- HT-CoLiO₂, uniaxial strain ∥ [11̄00]: +3.6%: DFT (r2SCAN) (remark: without LO-TO splitting) highest zone-center phonon frequency 599 cm⁻¹ [experiment: unstrained CoLiO2 (rhombohedral layered, R-3m): highest zone-centre phonon 595 cm⁻¹ (Raman spectroscopy)]
- tetragonal BiCaIO₂ [No. 107]: MACE-MPA-0 (machine-learned potential) (remark: without LO-TO splitting) highest zone-center phonon frequency 435 cm⁻¹
- rhombohedral S₃SeSn₈Te₄ [No. 166]: PET-OMat-S (machine-learned potential) (remark: without LO-TO splitting) highest zone-center phonon frequency 145 cm⁻¹
- rhombohedral Ga₃MnRu₄ [No. 166], with the lattice vectors of MnCo₄Ga₃: PET-OMat-S (machine-learned potential) (remark: without LO-TO splitting) highest zone-center phonon frequency 309 cm⁻¹
- tetragonal Li₃O₄P [No. 121]: hybrid DFT (HSE06) (remark: without LO-TO splitting) highest zone-center phonon frequency 1027 cm⁻¹ [experiment: Li3O4P (Pnma): highest zone-centre phonon 1153 cm⁻¹ (powder, infrared absorption)]
- rhombohedral Hg₃KNa₂PSb [No. 160], with the lattice vectors of KNa₂Au₃SbP: PET-OMAD-S (machine-learned potential) (remark: without LO-TO splitting) highest zone-center phonon frequency 268 cm⁻¹
- trigonal GaIn₂N₃ [No. 164], at a pressure of 15 GPa: DFT (PBEsol) (remark: without LO-TO splitting) highest zone-center phonon frequency 618 cm⁻¹
- Ni4SiAs3 [P-6m2]: DFT (PBEsol) (remark: without LO-TO splitting) highest zone-center phonon frequency 324 cm⁻¹
- rhombohedral IrLiTe₂ [No. 166]: MACE-MPA-0 (machine-learned potential) (remark: without LO-TO splitting) highest zone-center phonon frequency 159 cm⁻¹
- tetragonal ordered MgS₀.₈Te₀.₂ [No. 119], (001)-plane biaxial strain: +2%, cell clamped out of plane: DFT (r2SCAN) (remark: without LO-TO splitting) highest zone-center phonon frequency 371 cm⁻¹
- monoclinic Ga₂PdRh₃ [No. 10]: DFT (r2SCAN) (remark: without LO-TO splitting) highest zone-center phonon frequency 261 cm⁻¹
- orthorhombic AlCaMg [No. 74]: DFT (PBEsol) (remark: without LO-TO splitting) highest zone-center phonon frequency 336 cm⁻¹